Simulation summary

We ran PBE on fluorite-type LaH2 (Fm-3m) (-1.5% biaxial strain in the (001) plane) and found that its Drude ħω_p (c-axis component) is 3.831 eV, its direction-averaged resistivity scaling figure of merit (ρ<sub>0λ</sub>) is 17.09 10⁻¹⁶ Ω m², its ρλ perpendicular to the c-axis is 16.75 10⁻¹⁶ Ω m² and its (ρλ)_c is 17.81 10⁻¹⁶ Ω m². Experimentally, LaH2 (Fm-3m) has a plasma energy of 3.88 eV (film, ellipsometry).